wurtzite ZnTe in P63mc, Fe substituting for Zn, 1 in 18; DFT-HSE06 (remark: doubtful); calculated largest Eg near the Fermi energy: 1.378 eV; vs lab value: ZnTe (P63mc): band gap 2.3 eV (nanostructure, micro-photoluminescence of single nanowires at room temperature)
MgZr3Co2 in P4/mmm; DFT-PBEsol; density of states N(E) averaged over approximately EF ± 0.2 eV: 1.005 states/eV per atom; spin polarization near the Fermi level: 0.99 %; Hill shear modulus: 36.78 GPa; isotropic Young's modulus in the Voigt–Reuss–Hill (VRH) scheme: 97.79 GPa; c11: 154.7 GPa; c12: 78.56 GPa
Rh2AgZn3 in P4/mmm, neutral Ag-on-Rh antisite, 24-atom cell, from the pure elements; vdW-DF-cx (remark: doubtful: it includes the strain energy of another functional's geometry); defect formation enthalpy ΔHf: 0.64 eV
NbV5 in P-3m1; AM05; density of states N(E) averaged over approximately EF ± 0.2 eV: 1.610 states/eV per atom
InAl7N8 in Cm, #8, point defect Vac_Al^{0} (site 2 of 5), 32-atom cell, from the pure elements; r²SCAN+rVV10 (remark: doubtful: it includes the strain energy of another functional's geometry); defect formation enthalpy ΔHf: 9.13 eV
Pt5Au4 in I4/mmm; DFT-HSE06 (remark: doubtful: it includes the strain energy of another functional's geometry); formation energy: 0.04 eV atom⁻¹
Zr4Zn2S in C2/m, (100) surface, 8.9 Å film; DFT-r2SCAN; mean nearest-neighbour distance: 2.521 angstrom; film thickness (nucleus to nucleus): 7.678 angstrom; smallest interatomic separation: 2.422 angstrom
SrAuN in P4/nmm, #129; DFT-r2SCAN; volume: 19.1 Å³/atom
Cd3Se2Te (010) surface in Cc, #9, 11.4 Å film; vdW-DF-cx; calculated direct band gap: 1.079 eV
La2Pt6Ga in C2/m, #12; MACE-MPA-0 (machine-learned potential); bulk modulus: 138 GPa
Ca2PtO4 in Pbam, #55; DFT-PBEsol; Debye temperature (elastic): 434.0 K
Ag3InAl2Se6 in I-4, #82, point defect Cd_Al (site 3 of 3), 1 in 4; PET-MAD-S 1.6+D3(BJ) (machine-learned potential); energy of substitution: 1.55 eV
Cd4ZnS5 in I-4, #82; DFT-PBEsol; Hill shear modulus: 20.05 GPa; isotropic Young's modulus in the Voigt–Reuss–Hill (VRH) scheme: 54.49 GPa; c11: 85.71 GPa; c12: 50.05 GPa
Ga4PAsSb2 in Pmm2, #25, point defect Ga_P^{0}, 32-atom cell, from the pure elements; PET-OMat-S (machine-learned potential); defect formation enthalpy ΔHf: 1.34 eV
ScCr2Te4 (110) surface in C2/m, #12, 11.3 Å film; DFT-HSE06; total magnetic moment per atom: 1.00 μB/atom
SnGeTe2 in C2, Tl substituting for Sn (site 2 of 3), 1 in 9; DFT-PBEsol (remark: doubtful); energy of substitution: -0.04 eV